zinc tantalate (ZnTa2O6) [Imm2, no. 44] by DFT-HSE06 -> calculated E_gap 4.48 eV [experimental value: ZnTa2O6 (Pbcn): band gap = 4.36 eV]
pseudobrookite magnesium dititanate by DD-r2SCANH -> calculated E_gap 5.20 eV [experimental value: band gap = 3.4 eV (pseudobrookite)]
PbSnTe2 [R-3m, no. 166] by DFT-HSE06 -> calculated E_gap 0.67 eV
Si7C [P-43m, no. 215] by B3LYP -> calculated E_gap 0.75 eV
Ge4SeS3 [P-1, no. 2] by DD-RSH-CAM with spin-orbit coupling -> calculated E_gap 1.59 eV
CdVO3Cl [Pnma] by DFT-HSE06 -> calculated E_gap 4.13 eV
InAsSe3 [Cmc2_1, no. 36] by rev-vdW-DF2 -> calculated E_gap 0.64 eV
In5As3Se3 [Cm] by G0W0 with spin-orbit coupling -> calculated E_gap 1.19 eV
titanium disulfide (TiS2) [R-3m, no. 166] by r2SCAN+rVV10 -> calculated E_gap 0.16 eV [experimental value: TiS2 (C6 (CdI2 type), P-3m1): optical gap = 0.7 eV (298 K, near-stoichiometric, slightly Ti-rich)]
PtTl3 [P6_322, no. 182] by DFT-r2SCAN -> calculated E_gap 0.00 eV
Sc16Ge15NbO56 [R-3m] by DFT-HSE06 -> calculated E_gap 2.52 eV
RbInTe2 [I4/mcm, no. 140] by HSE06+D3 -> calculated E_gap 1.83 eV
Tl4PbTe3 [I4/mcm, no. 140] by r2SCANh -> calculated E_gap 0.75 eV [experimental value: band gap = 0.19 eV (tetragonal, single crystal, ellipsometry / UV-vis diffuse reflectance)]
aluminum arsenide (AlAs) by r2SCANh -> calculated E_gap 2.26 eV [experimental value: band gap = 2.15 eV (zincblende, 298 K)]
Nb9VO25 [I-4, no. 82] by DFT-HSE06 -> calculated E_gap 3.54 eV
Ag18Bi5AuSe18 [P1, no. 1] by DFT-HSE06 -> calculated E_gap 0.56 eV